[r²SCAN] pyrochlore Lu2V2O7 (Fd-3m): mean atomic volume = 11.0 Å³ per atom
[r2SCAN+U] Fe3O4 (C2/m): mean atomic volume = 10.8 Å³ per atom [lab value: Fe3O4 (Fd-3m): volume 10.58 Å³/atom (diffraction)]